MACE-MPA-0 (machine-learned potential) predicts that ordered Sn$_{1.5}$Ge$_{2.5}$C in Imm2, #44 (+1.5% equibiaxial strain in (001)) has a volume per atom of 21.6 A^3/atom.
r2SCAN predicts that W$_{2}$MoCrN$_{4}$ in P-3m1, #164 (remark: doubtful) has a volume per atom of 9.6 A^3/atom.
PBEsol gives MgCdSn8Se10 in P3m1 a volume per atom of 31.4 A^3/atom.
PET-OMat-S (machine-learned potential) gives YRu$_{2}$Si$_{2}$ in I4/mmm, #139 (under 4 GPa) a volume per atom of 16.3 A^3/atom.
PBE predicts that GaAl$_{5}$As$_{6}$ in Pmm2, #25 has a volume per atom of 23.6 A^3/atom.
EAM (force field) gives Ti$_{2}$CuAl in Cmmm, #65 (+2.4% axial strain in the [100] direction) a volume per atom of 16.1 A^3/atom.
PBEsol predicts that Sc2AlGa3N6 in Pm has a volume per atom of 9.9 A^3/atom.
PBEsol predicts that Cd$_{3}$Zn$_{3}$S$_{5}$Se in P3m1, #156 has a volume per atom of 22.4 A^3/atom.
PET-OMat-S (machine-learned potential) predicts that ordered Zr$_{0.5}$Ti$_{0.5}$Ge in Amm2, #38 (+0.75% axial strain in the [100] direction) has a volume per atom of 17.8 A^3/atom.
EAM (force field) predicts that W$_{12}$Pt$_{2}$AgAl in P2/m, #10 has a volume per atom of 16.7 A^3/atom.
LDA predicts that Ti$_{2}$Si$_{3}$C$_{3}$Sn$_{2}$ in R3m, #160 has a volume per atom of 14.9 A^3/atom.
SevenNet-l3i5+D3(BJ) (machine-learned potential) gives Sr$_{2}$ZrSnO$_{6}$ in I4/m, #87 a volume per atom of 13.8 A^3/atom.
PET-OMat-S+D3(BJ) (machine-learned potential) gives bismuthinite (Bi$_{2}$S$_{3}$) (-2.4% equibiaxial strain in (001)) a volume per atom of 23.5 A^3/atom. Measurements on unstrained Bi2S3 (Pnma) find a volume of 25.11 Å³/atom (diffraction).
PBEsol gives CsLaMoO$_{5}$ in P4/nmm, #129 a volume per atom of 18.6 A^3/atom.
PBEsol gives ordered SnS$_{1.75}$Se$_{0.25}$ in R3m, #160 a volume per atom of 23.5 A^3/atom.
PBEsol predicts that Sn3N4 in P31c has a volume per atom of 16.9 A^3/atom.